In4Ga3Sb7 (Cm), neutral Ga vacancy (site 1 of 3), 42-atom cell by r²SCAN+rVV10 -> total spin magnetic moment of the cell 1.022 μB, maximum site-projected spin moment 0.163 μB
MgYSc4Se8 (R3m), neutral Mg-on-Se antisite (next to 1 Mg and 3 Sc), 28-atom cell, from the pure elements by hybrid DFT (HSE06) (remark: doubtful: it includes the strain energy of another functional's geometry) -> ΔE$_f$ 5.15 eV
PtPd$_3$In$_4$ (R-3m, No. 166), neutral hydrogen interstitial ($\mathrm{H_{i}}$), pure-element reservoirs, 32-atom supercell by DFT (PBEsol) -> ΔE$_f$ 0.59 eV
Zr$_{10}$AlSnSb$_4$ (C2, No. 5), neutral zirconium vacancy ($\mathrm{V_{Zr}}$) (6-fold site), pure-element reservoirs, 32-atom supercell by hybrid DFT (HSE06) (remark: doubtful: it includes the strain energy of another functional's geometry) -> ΔE$_f$ 1.80 eV
(001)-oriented RhCu surface (I4$_1$/amd, No. 141), slab thickness = 11.1 Å by HSE12 -> calculated energy gap 0.00 eV
(100)-oriented Ta$_4$Cr surface (I4/m, No. 87), slab thickness = 10.8 Å by SCAN+rVV10 -> WF 4.07 eV
ordered Nb$_2$Se$_{0.25}$S$_{0.75}$ (I4mm, No. 107) by rVV10 -> DOS within ~0.4 eV of E$_F$ 0.642 states/eV per atom, G$_{Hill}$ 50.85 GPa, Hill-averaged Young's modulus 126.8 GPa, formation energy referenced to the P4/nmm phases of Nb$_2$Se and Nb$_2$S 2.129 meV atom⁻¹, Poisson's ratio (Hill) 0.247
(10-10)-oriented Ti$_3$Ni$_3$Ge$_2$Si surface (P-62m, No. 189), slab thickness = 16.0 Å by DFT (PBEsol) -> DOS within ~0.2 eV of E$_F$ 0.832 states/eV per atom
W$_2$MoAl (P4$_2$/mmc, No. 131), cadmium substituting for aluminum ($\mathrm{Cd_{Al}}$), site fraction 1/8 by PET-OMAD-S (machine-learned potential) -> ΔE$_{sub}$ 2.25 eV
CuIrCl$_6$ (C2/m, No. 12), neutral iridium vacancy ($\mathrm{V_{Ir}}$), 32-atom simulation cell by HSEsol -> total spin magnetic moment of the cell 7 μB, maximum site-projected spin moment 0.695 μB
A15 Ta$_3$Sn by DFT (r2SCAN) -> mean atomic volume 18.5 Å^3/atom [experimental value: volume 18.36 Å³/atom (diffraction)]
Cd$_2$Si$_2$As$_3$P (C2, No. 5) by DFT (r2SCAN) -> mean clamped-ion dielectric constant 10.90, directionally averaged long-wavelength refractive index 3.301
double perovskite cesium sodium iron chloride (Fm-3m, No. 225), neutral chlorine vacancy ($\mathrm{V_{Cl}}$), 30-atom simulation cell by hybrid DFT (HSE06) (remark: doubtful: the run may have ended in a false, metastable or unconverged electronic or spin state) -> calculated widest gap in the density of states around E$_F$ 1.086 eV, calculated highest occupied to lowest unoccupied eigenvalue gap 0.000 eV [experimental value: Cs2NaFeCl6 (Fm-3m): optical gap 2.1 eV (roughly, at room temperature, by optical absorption and photoluminescence, on a single crystal)]
Ce$_2$InGe$_2$ (P4/mbm, No. 127) by PBEsol+SOC -> magnetic moment 0.26 μB/atom
WAl5 (P6322), Pb substituting for Al (site 1 of 3), 1 in 40 by DFT (r2SCAN) -> DOS within ~0.4 eV of E$_F$ 0.192 states/eV per atom
MoAl$_5$ (P6$_3$22, No. 182), tin substituting for aluminum ($\mathrm{Sn_{Al}}$) (site 2 of 3), site fraction 1/30 by PET-OMat-S (machine-learned potential) -> ΔE$_{sub}$ 1.19 eV